compound	space group	system	theory	remark	result	measured
Cs2AgInCl6 double perovskite	Fm-3m	+1.5% biaxial strain in the (001) plane	PET-OMAD-S (machine-learned potential)	-	mean atomic volume 28.4 Å³/atom	unstrained Cs2AgInCl6 (Fm-3m): volume 28.68 Å³/atom (213 K, diffraction)
MgHgS2	P-4m2	-2.4% biaxial strain in the (001) plane	GW (G0W0@PBE)	-	calculated minimum direct energy gap 1.972 eV	-
Na2MgZnAs2	P-4m2	+1% biaxial strain in the (001) plane	LDA	without LO-TO splitting	highest optical phonon frequency at Γ 317 cm⁻¹	-
K2Mn8O17	C2/m	-	PBE+U	-	unit cell dimension a 15.48 Å; cell parameter along the b axis 3.865 Å; c lattice constant 11.68 Å; conventional unit cell angle β 96.80 deg	-
Co3Sn3Si	Cm	-	PET-OMAD-S (machine-learned potential)	-	mean atomic volume 16.2 Å³/atom	-
barium titanate	Pm	+0.5% biaxial strain in the (001) plane	GW (G0W0@PBE)	-	calculated bandgap 3.26 eV	unstrained BaTiO3 (tetragonal, P4mm): band gap 3.2 eV
CaCN2	R-3m	-	GGA-PBE	-	unit cell dimension a 3.722 Å; c lattice constant 14.87 Å; density 2.237 g/cc; mean nearest-neighbor separation 1.548 Å; shortest bond length from Ca to its first coordination sphere 2.482 Å; distance from calcium to the furthest atom in its first coordination sphere 2.482 Å	a = 3.68, c = 14.88 Å (F5_1 type), density 2.29 g/cm³ (hexagonal, 298 K)
Mg2ZnPAs	P3m1	-	PET-OMAD-S (machine-learned potential)	-	lowest optical-branch frequency at the BZ center (negative for an imaginary mode) 112.0 cm⁻¹	-
Re2S3Te	P3m1	on the lattice of Nb2S3Te	GGA-PBEsol	-	electronic density of states near the Fermi level (within about 0.2 eV) 0.861 states/eV per atom	-
GeSiO4	P-6m2	-	PW91	doubtful: it includes the strain energy of another functional's geometry	formation energy per atom -2.09 eV/atom	-
SiSn	P3m1	-	r²SCAN	-	B_0 64 GPa	-
manganese(II,III) oxide	I41/amd	-1% biaxial strain in the (100) plane	SevenNet-0 (machine-learned potential)	not the ground state	ΔE vs. the undeformed cell 1.386 meV per atom; ⟨σ_∥⟩ (tension positive) -1.884 GPa	-